Computed values

* yttrium vanadate (YVO₄) (space group I4₁/amd): HSE06 frequency of the highest optical mode at Γ calculated with the HSE06 hybrid functional, neglecting LO–TO splitting 938 cm-1, band strength A of the most intense infrared absorption with the HSE06 hybrid functional 2881 km/mol per formula unit, summed intensity of all IR-active modes per unit volume with the HSE06 hybrid functional 75.92 km/mol per Å³, fraction of the total IR intensity in the strongest line (HSE06) 48 %, frequency ω of the mode with the highest IR intensity at the HSE06 level 800 cm-1; vs lab value: highest zone-centre phonon 891.1 cm⁻¹ (Raman)
* KAg2PS4 (space group I-42m): HSE06 frequency of the highest optical mode at Γ calculated with the HSE06 hybrid functional, neglecting LO–TO splitting 542 cm-1, band strength A of the most intense infrared absorption with the HSE06 hybrid functional 939 km/mol per formula unit, summed intensity of all IR-active modes per unit volume with the HSE06 hybrid functional 11.58 km/mol per Å³, fraction of the total IR intensity in the strongest line (HSE06) 44 %, frequency ω of the mode with the highest IR intensity at the HSE06 level 542 cm-1
* AgHfF₆ (space group C2/m): HSE06 (remark: relaxed again into space group I4/m) frequency of the highest optical mode at Γ calculated with the HSE06 hybrid functional, neglecting LO–TO splitting 651 cm-1, band strength A of the most intense infrared absorption with the HSE06 hybrid functional 860 km/mol per formula unit, summed intensity of all IR-active modes per unit volume with the HSE06 hybrid functional 19.12 km/mol per Å³, fraction of the total IR intensity in the strongest line (HSE06) 30 %, frequency ω of the mode with the highest IR intensity at the HSE06 level 467 cm-1
* Nd₄Cu₂O₇ (space group C2/m): HSE06 frequency of the highest optical mode at Γ calculated with the HSE06 hybrid functional, neglecting LO–TO splitting 641 cm-1, band strength A of the most intense infrared absorption with the HSE06 hybrid functional 1933 km/mol per formula unit, summed intensity of all IR-active modes per unit volume with the HSE06 hybrid functional 48.16 km/mol per Å³, fraction of the total IR intensity in the strongest line (HSE06) 21 %
* CuCd₂AlS₄ (space group Cm): HSE06 frequency of the highest optical mode at Γ calculated with the HSE06 hybrid functional, neglecting LO–TO splitting 455 cm-1, band strength A of the most intense infrared absorption with the HSE06 hybrid functional 468 km/mol per formula unit, summed intensity of all IR-active modes per unit volume with the HSE06 hybrid functional 12.61 km/mol per Å³, fraction of the total IR intensity in the strongest line (HSE06) 20 %
* Na2NiS2 (space group Cmc21): HSE06+D3 frequency of the highest optical mode at Γ calculated with the HSE06 hybrid functional, neglecting LO–TO splitting 404 cm-1, Raman scattering efficiency of the strongest peak above 50 cm⁻¹ (HSE06) 214.8 10⁻⁹ per cm and steradian, integrated intensity of the strongest Raman mode normalized to the total spectral area, calculated with HSE06 29 %, HSE06 differential Raman cross section per unit volume summed over all non-LO lines above 50 cm⁻¹ 729.1 10⁻⁹ per cm and steradian, dominant Raman peak frequency from the HSE06 hybrid functional 362 cm-1
* AgScTe₂ (space group P-42₁m): HSE06 frequency of the highest optical mode at Γ calculated with the HSE06 hybrid functional, neglecting LO–TO splitting 204 cm-1, Raman scattering efficiency of the strongest peak above 50 cm⁻¹ (HSE06) 5060.4 10⁻⁹ per cm and steradian, HSE06 differential Raman cross section per unit volume summed over all non-LO lines above 50 cm⁻¹ 7573.0 10⁻⁹ per cm and steradian, integrated intensity of the strongest Raman mode normalized to the total spectral area, calculated with HSE06 67 %, dominant Raman peak frequency from the HSE06 hybrid functional 172 cm-1
* Cu5FeO8 (space group F-43m): HSE06 frequency of the highest optical mode at Γ calculated with the HSE06 hybrid functional, neglecting LO–TO splitting 675 cm-1, band strength A of the most intense infrared absorption with the HSE06 hybrid functional 7493 km/mol per formula unit, summed intensity of all IR-active modes per unit volume with the HSE06 hybrid functional 72.34 km/mol per Å³, fraction of the total IR intensity in the strongest line (HSE06) 74 %, frequency ω of the mode with the highest IR intensity at the HSE06 level 414 cm-1
* MgMnO₃ ilmenite: HSE06 frequency of the highest optical mode at Γ calculated with the HSE06 hybrid functional, neglecting LO–TO splitting 708 cm-1, Raman scattering efficiency of the strongest peak above 50 cm⁻¹ (HSE06) 456.7 10⁻⁹ per cm and steradian, HSE06 differential Raman cross section per unit volume summed over all non-LO lines above 50 cm⁻¹ 1038.1 10⁻⁹ per cm and steradian, integrated intensity of the strongest Raman mode normalized to the total spectral area, calculated with HSE06 44 %, dominant Raman peak frequency from the HSE06 hybrid functional 708 cm-1
* CuNbO₃ (space group R3c): HSE06 frequency of the highest optical mode at Γ calculated with the HSE06 hybrid functional, neglecting LO–TO splitting 866 cm-1, band strength A of the most intense infrared absorption with the HSE06 hybrid functional 1812 km/mol per formula unit, summed intensity of all IR-active modes per unit volume with the HSE06 hybrid functional 148.99 km/mol per Å³, fraction of the total IR intensity in the strongest line (HSE06) 22 %
* seligmannite PbCuAsS₃: HSE06 frequency of the highest optical mode at Γ calculated with the HSE06 hybrid functional, neglecting LO–TO splitting 385 cm-1, HSE06 Raman efficiency of the most intense line between 150 and 450 cm⁻¹ 1460.5 10⁻⁹ per cm and steradian, HSE06-calculated total Raman efficiency S_tot in the 150–450 cm⁻¹ window without LO lines 4876.2 10⁻⁹ per cm and steradian, integrated intensity of the strongest Raman peak between 150 and 450 cm⁻¹ relative to the whole spectrum (HSE06) 17 %, position of the strongest Raman peak between 150 and 450 cm⁻¹ (HSE06) 377 cm-1
* Ca₆ZrO₈ (space group Fm-3m): HSE06 frequency of the highest optical mode at Γ calculated with the HSE06 hybrid functional, neglecting LO–TO splitting 619 cm-1, band strength A of the most intense infrared absorption with the HSE06 hybrid functional 5703 km/mol per formula unit, summed intensity of all IR-active modes per unit volume with the HSE06 hybrid functional 49.35 km/mol per Å³, fraction of the total IR intensity in the strongest line (HSE06) 53 %, frequency ω of the mode with the highest IR intensity at the HSE06 level 281 cm-1
* MnTiO₄ (space group P2₁/c): HSE06 frequency of the highest optical mode at Γ calculated with the HSE06 hybrid functional, neglecting LO–TO splitting 821 cm-1, band strength A of the most intense infrared absorption with the HSE06 hybrid functional 3792 km/mol per formula unit, summed intensity of all IR-active modes per unit volume with the HSE06 hybrid functional 206.95 km/mol per Å³, fraction of the total IR intensity in the strongest line (HSE06) 31 %, frequency ω of the mode with the highest IR intensity at the HSE06 level 354 cm-1
* boron subarsenide (B₆As) (space group R-3m): HSE06 frequency of the highest optical mode at Γ calculated with the HSE06 hybrid functional, neglecting LO–TO splitting 1045 cm-1, HSE06 Raman efficiency of the most intense line between 150 and 450 cm⁻¹ 470.1 10⁻⁹ per cm and steradian, HSE06-calculated total Raman efficiency S_tot in the 150–450 cm⁻¹ window without LO lines 491.8 10⁻⁹ per cm and steradian, integrated intensity of the strongest Raman peak between 150 and 450 cm⁻¹ relative to the whole spectrum (HSE06) 35 %, position of the strongest Raman peak between 150 and 450 cm⁻¹ (HSE06) 315 cm-1
* strontium orthovanadate (Sr₃V₂O₈) (space group R-3m): HSE06 frequency of the highest optical mode at Γ calculated with the HSE06 hybrid functional, neglecting LO–TO splitting 926 cm-1
* Li2BaI4 (space group Cccm): HSE06 frequency of the highest optical mode at Γ calculated with the HSE06 hybrid functional, neglecting LO–TO splitting 327 cm-1, band strength A of the most intense infrared absorption with the HSE06 hybrid functional 375 km/mol per formula unit, summed intensity of all IR-active modes per unit volume with the HSE06 hybrid functional 4.92 km/mol per Å³, fraction of the total IR intensity in the strongest line (HSE06) 29 %, frequency ω of the mode with the highest IR intensity at the HSE06 level 292 cm-1
* Ca₃PbTi₄O₁₂ (space group Pm): HSE06 frequency of the highest optical mode at Γ calculated with the HSE06 hybrid functional, neglecting LO–TO splitting 837 cm-1, band strength A of the most intense infrared absorption with the HSE06 hybrid functional 4852 km/mol per formula unit, summed intensity of all IR-active modes per unit volume with the HSE06 hybrid functional 153.55 km/mol per Å³, fraction of the total IR intensity in the strongest line (HSE06) 14 %
* Cd₂OSe (space group I-42d): HSE06 frequency of the highest optical mode at Γ calculated with the HSE06 hybrid functional, neglecting LO–TO splitting 422 cm-1, band strength A of the most intense infrared absorption with the HSE06 hybrid functional 948 km/mol per formula unit, summed intensity of all IR-active modes per unit volume with the HSE06 hybrid functional 21.89 km/mol per Å³, fraction of the total IR intensity in the strongest line (HSE06) 50 %, frequency ω of the mode with the highest IR intensity at the HSE06 level 367 cm-1
* La2CoMnO6 (space group C2/m): HSE06 frequency of the highest optical mode at Γ calculated with the HSE06 hybrid functional, neglecting LO–TO splitting 679 cm-1, band strength A of the most intense infrared absorption with the HSE06 hybrid functional 1314 km/mol per formula unit, summed intensity of all IR-active modes per unit volume with the HSE06 hybrid functional 84.36 km/mol per Å³, fraction of the total IR intensity in the strongest line (HSE06) 13 %; vs lab value: La2CoMnO6 (P21/c): highest zone-centre phonon 646 cm⁻¹ (polycrystal, 300 K, Raman)
* Ag₂Al₂Se₃S (space group C2): HSE06 frequency of the highest optical mode at Γ calculated with the HSE06 hybrid functional, neglecting LO–TO splitting 420 cm-1, HSE06 Raman efficiency of the most intense line between 150 and 450 cm⁻¹ 384.6 10⁻⁹ per cm and steradian, HSE06-calculated total Raman efficiency S_tot in the 150–450 cm⁻¹ window without LO lines 819.9 10⁻⁹ per cm and steradian, integrated intensity of the strongest Raman peak between 150 and 450 cm⁻¹ relative to the whole spectrum (HSE06) 33 %
* InAsS (space group Pnma): HSE06+D3 (remark: relaxed again to a volume 9% smaller than its try's) frequency of the highest optical mode at Γ calculated with the HSE06 hybrid functional, neglecting LO–TO splitting 315 cm-1, Raman scattering efficiency of the strongest peak above 50 cm⁻¹ (HSE06) 9938.4 10⁻⁹ per cm and steradian, integrated intensity of the strongest Raman mode normalized to the total spectral area, calculated with HSE06 29 %, HSE06 differential Raman cross section per unit volume summed over all non-LO lines above 50 cm⁻¹ 33694.2 10⁻⁹ per cm and steradian, dominant Raman peak frequency from the HSE06 hybrid functional 61 cm-1
* Cu₂NiSiO₅ (space group C2/m): HSE06 frequency of the highest optical mode at Γ calculated with the HSE06 hybrid functional, neglecting LO–TO splitting 973 cm-1, band strength A of the most intense infrared absorption with the HSE06 hybrid functional 883 km/mol per formula unit, summed intensity of all IR-active modes per unit volume with the HSE06 hybrid functional 50.17 km/mol per Å³, fraction of the total IR intensity in the strongest line (HSE06) 17 %
* K₃BS₃ (space group P2₁/c): HSE06 frequency of the highest optical mode at Γ calculated with the HSE06 hybrid functional, neglecting LO–TO splitting 852 cm-1, HSE06 Raman efficiency of the most intense line between 150 and 450 cm⁻¹ 5.7 10⁻⁹ per cm and steradian, HSE06-calculated total Raman efficiency S_tot in the 150–450 cm⁻¹ window without LO lines 10.8 10⁻⁹ per cm and steradian, integrated intensity of the strongest Raman peak between 150 and 450 cm⁻¹ relative to the whole spectrum (HSE06) 2 %, position of the strongest Raman peak between 150 and 450 cm⁻¹ (HSE06) 269 cm-1
* pseudobrookite cobalt dititanate: HSE06 frequency of the highest optical mode at Γ calculated with the HSE06 hybrid functional, neglecting LO–TO splitting 793 cm-1, band strength A of the most intense infrared absorption with the HSE06 hybrid functional 2828 km/mol per formula unit, summed intensity of all IR-active modes per unit volume with the HSE06 hybrid functional 124.82 km/mol per Å³, fraction of the total IR intensity in the strongest line (HSE06) 25 %, frequency ω of the mode with the highest IR intensity at the HSE06 level 384 cm-1
* Bi₃ScSe₆ (space group P2₁/m): HSE06 frequency of the highest optical mode at Γ calculated with the HSE06 hybrid functional, neglecting LO–TO splitting 220 cm-1, band strength A of the most intense infrared absorption with the HSE06 hybrid functional 844 km/mol per formula unit, summed intensity of all IR-active modes per unit volume with the HSE06 hybrid functional 15.67 km/mol per Å³, fraction of the total IR intensity in the strongest line (HSE06) 19 %
* LiCo(PO₄)(OH) (space group P-1): HSE06 frequency of the highest optical mode at Γ calculated with the HSE06 hybrid functional, neglecting LO–TO splitting 3586 cm-1, band strength A of the most intense infrared absorption with the HSE06 hybrid functional 1393 km/mol per formula unit, summed intensity of all IR-active modes per unit volume with the HSE06 hybrid functional 90.30 km/mol per Å³, fraction of the total IR intensity in the strongest line (HSE06) 19 %, frequency ω of the mode with the highest IR intensity at the HSE06 level 1021 cm-1
* Cd₂OS (space group I-42d): HSE06 frequency of the highest optical mode at Γ calculated with the HSE06 hybrid functional, neglecting LO–TO splitting 431 cm-1, band strength A of the most intense infrared absorption with the HSE06 hybrid functional 710 km/mol per formula unit, summed intensity of all IR-active modes per unit volume with the HSE06 hybrid functional 23.26 km/mol per Å³, fraction of the total IR intensity in the strongest line (HSE06) 38 %, frequency ω of the mode with the highest IR intensity at the HSE06 level 246 cm-1
* Cd₃Nb₂O₈ (space group Cmce): HSE06 frequency of the highest optical mode at Γ calculated with the HSE06 hybrid functional, neglecting LO–TO splitting 865 cm-1, Raman scattering efficiency of the strongest peak above 50 cm⁻¹ (HSE06) 123.4 10⁻⁹ per cm and steradian, HSE06 differential Raman cross section per unit volume summed over all non-LO lines above 50 cm⁻¹ 457.4 10⁻⁹ per cm and steradian, integrated intensity of the strongest Raman mode normalized to the total spectral area, calculated with HSE06 27 %
* Na₂NiO₂ (space group Cmc2₁): HSE06+D3 frequency of the highest optical mode at Γ calculated with the HSE06 hybrid functional, neglecting LO–TO splitting 651 cm-1, Raman scattering efficiency of the strongest peak above 50 cm⁻¹ (HSE06) 14.5 10⁻⁹ per cm and steradian, integrated intensity of the strongest Raman mode normalized to the total spectral area, calculated with HSE06 18 %, HSE06 differential Raman cross section per unit volume summed over all non-LO lines above 50 cm⁻¹ 79.9 10⁻⁹ per cm and steradian
* Mg2HgCdS4 (space group I-42m): HSE06 frequency of the highest optical mode at Γ calculated with the HSE06 hybrid functional, neglecting LO–TO splitting 339 cm-1, band strength A of the most intense infrared absorption with the HSE06 hybrid functional 882 km/mol per formula unit, summed intensity of all IR-active modes per unit volume with the HSE06 hybrid functional 14.35 km/mol per Å³, fraction of the total IR intensity in the strongest line (HSE06) 32 %
* ferroelectric lithium metatantalate: HSE06 frequency of the highest optical mode at Γ calculated with the HSE06 hybrid functional, neglecting LO–TO splitting 933 cm-1, band strength A of the most intense infrared absorption with the HSE06 hybrid functional 1780 km/mol per formula unit, summed intensity of all IR-active modes per unit volume with the HSE06 hybrid functional 134.68 km/mol per Å³, fraction of the total IR intensity in the strongest line (HSE06) 25 %, frequency ω of the mode with the highest IR intensity at the HSE06 level 588 cm-1
* Cu₂ZnSnTe₃Se (space group Cm): HSE06 frequency of the highest optical mode at Γ calculated with the HSE06 hybrid functional, neglecting LO–TO splitting 212 cm-1, band strength A of the most intense infrared absorption with the HSE06 hybrid functional 176 km/mol per formula unit, summed intensity of all IR-active modes per unit volume with the HSE06 hybrid functional 3.95 km/mol per Å³, fraction of the total IR intensity in the strongest line (HSE06) 20 %